DFT results

According to DFT (LDA), FePd in I41/amd (-0.5% biaxial strain in the (001) plane) has an atomic volume of 13 Å³ per atom.
At the PET-OMat-S (machine-learned potential) level, WMoCrC3 in P-6, #174 shows an atomic volume of 10 Å³ per atom.
According to DFT (LDA), spinel MgIn2Se4 has an atomic volume of 26 Å³ per atom.
According to r2SCAN-L, IrRhZnGa in F-43m, #216 has an atomic volume of 14 Å³ per atom.
At the rev-vdW-DF2 level, NbAs in I41md, #109 shows an atomic volume of 18 Å³ per atom. Measurements on it find a volume of 17.39 Å³/atom (diffraction).
At the vdW-DF-cx level, CdGa2 in I41/amd, #141 shows an atomic volume of 20 Å³ per atom.
At the BEEF-vdW level, L12 VPt3 shows an atomic volume of 15 Å³ per atom. Measurements on it find a volume of 14.49 Å³/atom (diffraction).
According to HSEsol, CaZnSi in P63/mmc has an atomic volume of 21 Å³ per atom.
At the vdW-DF-C09 level, Hf2SnS3Se3 in P3m1 (-3% biaxial strain in the (0001) plane) shows an atomic volume of 22 Å³ per atom.
According to SevenNet-l3i5 (machine-learned potential), ordered Sn0.25Ge0.75 in R-3m, #166 (+2% uniaxial strain parallel to [11-20]) has an atomic volume of 27 Å³ per atom.
At the mBEEF level, Ir2ZnGa in P4/mmm, #123 shows an atomic volume of 13 Å³ per atom.
At the SOGGA level, BaSrLa2Zn4Si4 in C2/m shows an atomic volume of 23 Å³ per atom.
At the PET-OMat-S+D3(BJ) (machine-learned potential) level, MgGa2SiAs4 in I-42m, #121 shows an atomic volume of 23 Å³ per atom.
At the DFT-PBEsol level, Ru2CoAl3 in P4/mmm shows an atomic volume of 13 Å³ per atom.
At the N12 level, MgHg4STe4 in Imm2, #44 shows an atomic volume of 33 Å³ per atom.
At the DFT-PBEsol level, CsInS2 in R-3m, #166 shows an atomic volume of 26 Å³ per atom.